First-principles data

formula  symmetry  case  functional  mean atomic volume [Å³/atom]  experiment
Cs3TeO3F3  R3, no. 146  -  GAM  23  -
Cu3MoTi4  P4/mmm, no. 123  -1.6% uniaxial strain along [100]  MACE-MPA-0 (machine-learned potential)  15  -
AlN  F-43m, no. 216  at 6 GPa  SevenNet-0 (machine-learned potential)  10  AlN (P63mc) at ambient pressure: volume = 10.43 Å³/atom (diffraction)
scheelite-type LuVO4  I41/a  -0.8% biaxial strain in the (001) plane  GGA-PBEsol  11  unstrained LuVO4 (I41/amd): volume = 12.80 Å³/atom (298 K, diffraction)
PdGaZn2Zr8  P422, no. 89  -  r²SCAN  20  -
Bi4InAlSe8  P2/m, no. 10  -  CHGNet 0.3.0 (machine-learned potential)  27  -
Hg4CdMgS6  Cm, no. 8  -1.6% uniaxial strain along [100]  GGA-PBEsol  25  -
SrYMg4Co2  Amm2  -  GGA-PBEsol  21  -
Ta7Cr  R-3m  -  GGA-PBEsol  17  -
Ti2WCr3C6  C2/m, no. 12  -1.5% uniaxial strain along [010]  GGA-PBEsol  9  -
Zn6AgBa  P4/mmm, no. 123  -  DFT-LDA  19  -
chalcopyrite AlAgSe2  I-42d, no. 122  -  SevenNet-l3i5 (machine-learned potential)  25  volume = 23.83 Å³/atom (diffraction)
In3B2SbAs4  Imm2, no. 44  -1.2% uniaxial strain along [100]  r²SCAN  23  -
Be2KF5  C2, no. 5  +0.5% uniaxial strain along [001]  GGA-PBEsol  13  -
Hg2Cd4SeSTe4  C222, no. 21  +0.5% biaxial strain in the (001) plane  PET-OMat-S+D3(BJ) (machine-learned potential)  32  -
CuMnZr2  I4/mmm, no. 139  -  MACE-MPA-0 (machine-learned potential)  17  -